DFT results

We ran DFT-HSE06 on L12 Rh3Ti (uniaxially strained by -1.5% along [111]) (remark: without LO-TO splitting) and found that its highest zone-center phonon frequency is 246 cm-1.

When orthorhombic Al2PdPt2Zr3Mg (space group Amm2, no. 38) is calculated with DFT-PBEsol, the volume is 17.7 Å³/atom.

In experiments on GaMnCo2 (Fm-3m), the ordered moment is 3 μB (L21, for Mn). We ran r2SCAN+SOC on full-Heusler GaMnCo2 and found that its density of states within about 0.2 eV of the Fermi level is 0.679 states/eV per atom, its largest spin moment on one atom is 3.031 μB and its largest orbital moment on one atom, in size is 0.012 μB.

We ran DFT-r2SCAN on orthorhombic RbCsIBr (space group Imm2, no. 44) and found that its mean distance from I to its 6 nearest neighbours is 3.739 Å.

We ran revTPSS on tetragonal Al4C2SSe (space group I-4, no. 82) and found that its calculated smallest direct gap is 1.414 eV.

When triclinic ZnAu4Sc (space group P-1, no. 2) is calculated with PET-OMat-S (machine-learned potential), the volume is 17.9 Å³/atom.

We ran BEEF-vdW on rhombohedral AlZn2AuY4 (space group R-3m, no. 166) (remark: doubtful: it includes the strain energy of another functional's geometry) and found that its formation energy is -0.50 eV/atom.

We ran DFT-PBEsol on tetragonal ZnPtSr2N (space group P4/mmm, no. 123) and found that its bulk modulus is 66 GPa.

Experiment gives Hf3N4 (cubic Th3P4 type, I-43d) a band gap of 1.8 eV (nearly direct; spectroscopy combined with theory, soft X-ray spectroscopy). When Hf3N4 (space group C2/m) is calculated with r2SCAN0, the calculated smallest direct gap is 2.862 eV.

Measurements on Al2GaN3 (alloy, P63mc) find a band gap of 4.87 eV (film, optical transmittance and reflectance). When orthorhombic Al2GaN3 (space group Immm, no. 71) (uniaxially strained by -0.8% along [010]) is calculated with DFT-HSE06, the calculated smallest direct gap is 4.237 eV.

When rhombohedral AuRb2Br (space group R3m, no. 160) is calculated with DFT-r2SCAN, the lowest optical phonon at the zone centre (negative if imaginary) is 46.72 cm⁻¹.

When rhombohedral CaPbS2 (space group R-3m, no. 166) is calculated with RPA@r2SCAN, the formation energy is -1.59 eV/atom.

When trigonal ScLi3As2 (space group P-3m1, no. 164) is calculated with PET-OMat-S (machine-learned potential), the formation energy is -0.91 eV/atom.

When Cs2NaLuBr6 (space group Fm-3m) (on the lattice of Cs2NaLuCl6) is calculated with DFT-HSE06, the mean distance to the nearest neighbour is 2.903 Å and the mean distance from the Br site to its 2 nearest neighbours is 2.692 Å.

We ran DFT-PBEsol on rhombohedral NiCoLa2O6 (space group R-3, no. 148) (remark: doubtful; without LO-TO splitting) and found that its highest zone-center phonon frequency is 564 cm-1.

We ran DFT-r2SCAN on orthorhombic InTa3 (space group Cmmm, no. 65) and found that its formation energy is 0.05 eV/atom.